Formula & Space group & System & Functional & Remark & Result & lab value \\
\hline
FeNiPtRe & No. 47 & - & rSCAN & not the ground state & net magnetization 0.8 μB/atom & - \\
Mo$_{2}$NbS$_{8}$Ta & No. 6 & uniaxial strain ∥ [010]: -1.2% & rVV10 & - & atomic volume 19 A^3/atom & - \\
Nb$_{2}$Pd$_{3}$S$_{8}$ & No. 55 & - & DFT (PBE) & - & electron band mass 0.82 m_e & - \\
AlN$_{2}$Sc & No. 33 & - & optB86b-vdW & doubtful: it includes the strain energy of another functional's geometry & enthalpy of formation -1.7 eV per atom & - \\
As$_{2}$Se$_{4}$Sn & No. 119 & - & DFT (PBEsol) & - & enthalpy of formation -0.1 eV per atom & - \\
H$_{6}$LaO$_{6}$Y & No. 174 & -1.2% equibiaxial strain in (0001) & DFT (r2SCAN) & - & ε$_{zz}$ (z normal to the (0001) plane) 0.893 % & - \\
ZnCd3S4 & Cm & P1 order with 46% unlike pairs & DFT (PBEsol) & - & atomic volume 23 A^3/atom & - \\
Nb$_{4}$Ru$_{8}$TaTi$_{3}$ & No. 99 & under an applied pressure of 8 GPa & DFT (r2SCAN) & - & DOS near E$_{F}$ (about ±0.4 eV) 0.703 states/eV per atom & - \\
Hf$_{2}$S$_{6}$Ti & No. 164 & +1.6% (0001) biaxial strain, out-of-plane dimension fixed & optB88-vdW & - & hole conductivity effective mass (directional harmonic mean) 0.655 m_e & - \\
Fe2CoPd & Amm2 & - & DFT-LDA & - & net magnetization 1.8 μB/atom & - \\
Ge$_{2}$NbTi & No. 38 & -0.75% equibiaxial strain in (100) & DFT-LDA & - & DOS at the Fermi level 0.440 states/eV per atom; Fermi-surface average of v$_{F}$ 5.797 10⁵ m/s & - \\
Co$_{7}$Pd$_{6}$Pt & No. 123 & - & vdW-DF2 & - & DOS near E$_{F}$ (about ±0.4 eV) 1.183 states/eV per atom; spin polarization P close to the Fermi level -75.50 %; highest spin moment of any atom 1.845 μ_B & - \\
AlMg$_{4}$NbO$_{8}$ & No. 82 & - & MACE-MPA-0+D3(BJ) (machine-learned potential) & without LO-TO splitting & highest phonon wavenumber at q = 0 (without LO–TO splitting) 794 cm^-1 & - \\
AuBiPdSn & No. 156 & - & DFT (PBE) & - & DOS near E$_{F}$ (about ±0.2 eV) 0.431 states/eV per atom; Fermi-surface average of v$_{F}$ 8.904 10⁵ m/s & - \\
O$_{4}$SiTi & No. 65 & - & LAK & - & atomic volume 9 A^3/atom & - \\
Hf$_{3}$N$_{4}$Zr & No. 221 & - & DFT (r2SCAN) & - & enthalpy of formation -1.9 eV per atom & - \\
Si$_{2}$Ta & No. 139 & - & DFT (PBE) & - & lowest zone-center optical phonon frequency (negative if imaginary) 260.7 cm^-1 & - \\
KCaI3 & P4/mbm & - & PW91 & - & atomic volume 45 A^3/atom & - \\
BaCaNb2O6 & P4/mmm & -3% biaxial strain in the (001) plane & DFT (PBEsol) & - & calculated band gap 0.0 eV & - \\
VMoP2 & P3m1 & - & PET-OMat-S (machine-learned potential) & - & polycrystalline shear modulus in the Voigt-Reuss-Hill approximation 130.1 GPa; VRH Young's modulus 316.1 GPa; elastic constant C$_{11}$ 282.4 GPa; elastic constant C$_{12}$ 87.70 GPa; elastic constant C$_{13}$ 141.2 GPa; elastic constant C$_{33}$ 408.8 GPa & - \\
Zr2CN & R-3m & +3% biaxial strain in the (0001) plane & DFT-LDA & - & DOS near E$_{F}$ (about ±0.2 eV) 0.267 states/eV per atom; Fermi-surface average of v$_{F}$ 7.780 10⁵ m/s & - \\
HO$_{3}$PSn & - & 2D form, uniaxial ΔL/L$_{0}$ = +0.75% along the in-plane direction orthogonal to a shortest lattice vector & DFT (PBEsol) & - & E$_{vac}$ − E$_{CBM}$ 2.0 eV & - \\
GaLiSb$_{2}$Se$_{5}$ & No. 156 & - & PW91 & doubtful: it includes the strain energy of another functional's geometry & enthalpy of formation -0.4 eV per atom & - \\
LiCoPO4 & R-3, rhombohedral & - & DFT (PBE) & - & net magnetization 0.4 μB/atom & LiCoPO4 (olivine, orthorhombic, Pnma): saturation moment per atom = 0.5143 μB (along b, pulsed-field magnetization) \\
Ti2TaNbN4 & R3m & -1.6% biaxial strain in the (0001) plane & PET-OMAD-S (machine-learned potential) & - & atomic volume 10 A^3/atom & - \\
HfZrSiO6 & P3m1 & - & MACE-MPA-0 (machine-learned potential) & - & enthalpy of formation -3.0 eV per atom & - \\
RbBr2I & P4/mmm & - & PET-MAD-S 1.6 (machine-learned potential) & - & enthalpy of formation -1.0 eV per atom & - \\
Ni6MnSe8 & Fm-3m & - & DFT (PBE) & - & net magnetization 0.2 μB/atom & - \\
S$_{2}$Se$_{2}$SnZr & - & 2D form, uniaxially strained by -1% along a shortest lattice vector & DFT (PBEsol) & - & lattice constant a 3.639 Å; b-axis lattice constant 6.542 Å; mean nearest-neighbor separation 2.575 Å; distance between the outermost atomic planes 3.206 Å; shortest bond length from Se to its first coordination sphere 2.672 Å; longest Se–neighbour distance in the first coordination sphere 2.727 Å & - \\
InGa5Te6 & - & sheet, +2.4% biaxial strain in its plane & PBEsol+D3(BJ) & - & hole conductivity effective mass (directional harmonic mean) 0.488 m_e & - \\
GePbSe$_{2}$ & No. 187 & - & DFT-LDA & - & DOS near E$_{F}$ (about ±0.2 eV) 0.129 states/eV per atom & - \\
Zn5Se2Te3 & I-4m2 & +1.5% uniaxial strain along [001] & DFT (PBE) & - & average transverse strain -0.504 % & - \\